Computed values

Task: estimate the r2SCAN result for As substituting for S (next to 1 Mo and 2 W) in a sheet of WMoS2Te2 (1 in 12).
Answer: lattice parameter a 3.383 angstrom, unit-cell edge length b 5.859 angstrom, geometric thickness (center to center of the outermost atoms) 3.479 angstrom, mean distance between the dopant and its 3 nearest neighbours 2.537 angstrom and ΔA_atom/A_atom 0.957 %

Q: What does r2SCAN give for a substitutional Ga impurity at the Cu site (Ga_{Cu}) in tetragonal MnPtCu2 (I4/mmm) (10% Ga)?
A: The lattice parameter a is 3.756 angstrom, the c-axis length is 7.570 angstrom, the mean distance between the dopant and its 12 nearest neighbours is 2.682 angstrom and the ΔV/V (per-atom volumes) is 0.868 %.

Task: estimate the r2SCAN result for rhombohedral Ta4V3C7 (R-3m).
Answer: lattice parameter a 3.083 angstrom and c-axis length 52.16 angstrom

Task: estimate the r2SCAN result for a substitutional N impurity at the O site (N_{O}) in cubic CaCo3V4O12 (Im-3) (1 in 24).
Answer: lattice parameter a 7.313 angstrom, mean distance between the dopant and its 3 nearest neighbours 1.887 angstrom and ΔV/V (per-atom volumes) -0.016 %

Task: estimate the r2SCAN result for hexagonal Ir2B3 (P6_3/mmc).
Answer: lattice parameter a 3.112 angstrom and c-axis length 12.11 angstrom

Task: estimate the PBEsol result for Ge substituting for Si in MgSiO3 post-perovskite (Cmcm) (1 in 6).
Answer: lattice parameter a 2.715 angstrom, unit-cell edge length b 9.159 angstrom, c-axis length 6.717 angstrom, mean distance between the dopant and its 6 nearest neighbours 1.893 angstrom and ΔV/V (per-atom volumes) 2.108 %

Task: estimate the r2SCAN result for monoclinic Ga3Al5N7As (Cm).
Answer: lattice parameter a 21.78 angstrom, unit-cell edge length b 3.240 angstrom and c-axis length 5.604 angstrom

Task: estimate the r2SCAN result for Cr substituting for Mo in MoP2 (Cmc21) (1 in 12).
Answer: lattice parameter a 3.148 angstrom, unit-cell edge length b 11.17 angstrom, c-axis length 4.986 angstrom, mean distance between the dopant and its 7 nearest neighbours 2.431 angstrom and ΔV/V (per-atom volumes) -1.009 %

Task: estimate the r2SCAN+D3(BJ) result for trigonal Ca2CdI6 (P-31m).
Answer: lattice parameter a 7.620 angstrom and c-axis length 7.012 angstrom

Task: estimate the r2SCAN result for trigonal RbLiCrO4 (P31c).
Answer: lattice parameter a 5.364 angstrom and c-axis length 9.189 angstrom
When it is measured, a = 5.402, c = 9.175 Å (single crystal, 293 K, single-crystal X-ray diffraction).

Task: estimate the PBEsol result for GdP5 (P21/m).
Answer: lattice parameter a 4.836 angstrom, unit-cell edge length b 9.407 angstrom and c-axis length 5.331 angstrom
When it is measured, a = 4.928, b = 9.446, c = 5.37 Å (diffraction structure determination, on the paper's own axes).

Task: estimate the r2SCAN result for a substitutional Ge impurity at the As site (Ge_{As}) (site 1 of 2) in hexagonal K2Mo3As3 (P-6m2) (1 in 12).
Answer: lattice parameter a 10.19 angstrom, c-axis length 4.442 angstrom, mean distance between the dopant and its 4 nearest neighbours 2.621 angstrom and ΔV/V (per-atom volumes) 0.330 %

Q: What does r2SCAN give for a substitutional B impurity at the Be site (B_{Be}) in tetragonal BeHgS2 (P-4m2) (1 in 8)?
A: The lattice parameter a is 3.652 angstrom, the c-axis length is 5.822 angstrom, the mean distance between the dopant and its 4 nearest neighbours is 1.970 angstrom and the ΔV/V (per-atom volumes) is -0.381 %.

Q: What does r2SCAN give for Co4Ni3Ag (P2/m)?
A: The lattice parameter a is 4.453 angstrom, the unit-cell edge length b is 2.520 angstrom and the c-axis length is 8.372 angstrom.

Task: estimate the r2SCAN result for trigonal CoSb2O6 (P-31m) (remark: not the ground state).
Answer: lattice parameter a 5.189 angstrom, c-axis length 4.454 angstrom, theoretical density 6.370 g/cm^3, mean distance to the closest neighbouring atom 2.012 angstrom and minimum atomic pair distance r_min 1.994 angstrom
Measurements on it find a = 5.132, c = 4.552 Å (powder XRD).

Task: estimate the HSE06 result for rhombohedral Cd4Hg3Te7 (R3m).
Answer: lattice parameter a 8.041 angstrom, unit-cell edge length b 4.642 angstrom and c-axis length 26.64 angstrom

Q: What does PBEsol give for a substitutional Ni impurity at the Co site (Ni_{Co}) (site 5 of 10) in trigonal Co5Cu2 (P3m1) (10% Ni)?
A: The lattice parameter a is 2.464 angstrom, the c-axis length is 28.39 angstrom, the mean distance between the dopant and its 12 nearest neighbours is 2.462 angstrom and the ΔV/V (per-atom volumes) is 0.077 %.

Q: What does r2SCAN+D3(BJ) give for monoclinic W2MoS6 (Cm)?
A: The lattice parameter a is 5.495 angstrom, the unit-cell edge length b is 9.517 angstrom, the c-axis length is 6.431 angstrom, the theoretical density is 6.758 g/cm^3, the mean distance to the closest neighbouring atom is 2.402 angstrom and the conventional unit cell angle β is 106.6 deg.

Task: estimate the PBEsol result for alpha-Li2O.
Answer: lattice parameter a 4.586 angstrom, theoretical density 2.058 g/cm^3, mean distance to the closest neighbouring atom 1.986 angstrom and average distance between O and its 8 nearest neighbours 1.986 angstrom
In the lab, it shows a = 4.612 Å (diffraction) and a density of 2.013 g/cm³ (298 K).

Q: What does r2SCAN give for a substitutional Hg impurity at the Cd site (Hg_{Cd}) (site 2 of 3) in monoclinic ordered Cd0.6Zn0.4S0.6Te0.4 (Cm) (1 in 9)?
A: The lattice parameter a is 13.98 angstrom, the unit-cell edge length b is 4.208 angstrom, the c-axis length is 10.31 angstrom, the mean distance between the dopant and its 4 nearest neighbours is 2.649 angstrom and the ΔV/V (per-atom volumes) is 0.130 %.

Task: estimate the r2SCAN result for hexagonal Hf3GaN2 (P6_3/mmc).
Answer: lattice parameter a 3.182 angstrom and c-axis length 19.28 angstrom

Task: estimate the r2SCAN result for Mg substituting for Cd in CdSe (Fm-3m) (1 in 27).
Answer: lattice parameter a 5.680 angstrom, mean distance between the dopant and its 6 nearest neighbours 2.794 angstrom and ΔV/V (per-atom volumes) -0.327 %

Task: estimate the r2SCAN result for HfTa2MoC4 (C2/m).
Answer: lattice parameter a 10.49 angstrom, unit-cell edge length b 3.157 angstrom, c-axis length 5.508 angstrom, theoretical density 12.65 g/cm^3, mean distance to the closest neighbouring atom 2.207 angstrom and conventional unit cell angle β 99.91 deg

Q: What does r2SCAN give for Cu on a lattice site (Cu_{Ta}) in cubic Ta (Im-3m) (1 in 32)?
A: The lattice parameter a is 3.295 angstrom, the mean distance between the dopant and its 8 nearest neighbours is 2.813 angstrom and the ΔV/V (per-atom volumes) is -0.989 %.